Calculations on Sc3Be2Si4 (space group C2/m) with r2SCAN meta-GGA yield a G of 86 GPa and a Young's modulus of 203 GPa.
Calculations on Ba2PdGe3 (space group Fmmm, No. 69) with r2SCAN meta-GGA yield a minimum Grüneisen parameter of zone-center modes above 50 cm⁻¹ of -1.63, a −∂ln ω/∂ln V of the highest-frequency phonon at Γ of 2.06, a pressure coefficient dν/dP of the highest optical mode at Γ of 8.46 cm⁻¹ per GPa, a maximum phonon frequency ω_max at the Gamma point (no NAC) of 218 cm⁻¹, a Raman pressure coefficient ∂ω/∂p (highest-frequency Raman line) of 7.57 cm⁻¹ per GPa and a hydrostatic bulk modulus of 53 GPa.
Calculations on rhombohedral Sb2Te3 (space group R-3m) (no spin) with r2SCAN+D4 yield an atomic volume of 33 Å^3/atom. Experiment gives Sb2Te3 (R-3m) a volume of 31.97 Å³/atom (302 K, diffraction).
Calculations on CaCuIn5 (space group P4/mmm, No. 123) with r2SCAN meta-GGA yield a minimum over directions of the phonon-limited resistivity ρ at 300 K (r2SCAN, with SOC correction if any) of 14.74 uOhm cm.
With r2SCAN meta-GGA, we obtain for LiGeSbTe3 (space group P3m1, No. 156) a clamped-ion permittivity ε∞ computed with the r2SCAN functional of 23.02.
Calculations on ordered Mg0.8Cd0.2Se (space group R3m, No. 160) (temperature: 300, mass of: Cd, mass: 24.3) with Boltzmann equation in the hybrid HSE06, with Cd's mass set to 24.3 yield an off-diagonal share of the phonon thermal conductivity at 300 K in an HSE06 BTE calculation with the mass of one atomic species changed of 1.24 %, a relative contribution of four-phonon processes to the scattering of heat-carrying modes at 300 K, from the HSE06 Boltzmann transport equation with the atomic mass of one element modified of 17.5 %, a κL-weighted median phonon MFP at 300 K (HSE06 BTE, one element's atomic mass modified) of 98.7 nm, an a-axis lattice thermal conductivity at 300 K (BTE, HSE06, atomic mass of one element modified) of 18.03 W m-1 K-1, a lattice thermal conductivity along the b axis at 300 K from the Boltzmann transport equation in HSE06 with the atomic mass of one element changed of 18.03 W m-1 K-1 and a lattice thermal conductivity along the c axis at 300 K (BTE, HSE06) with the atomic mass of one element altered of 13.82 W m-1 K-1.
With r2SCAN meta-GGA, we obtain for brownmillerite Ba2In2O5(110) a surface energy per unit area of 1.0 J/m2.
Calculations on scheelite-type CaSeO4 with HSE06+D3 yield a calculated direct gap Eg^dir of 6.08 eV, a theoretical density of 4.19 g/cm³ and a formation energy ΔEcp relative to the most competing phases of -113 meV/atom. Experimentally, it has a density of 3.93 g/cm³ (tetragonal).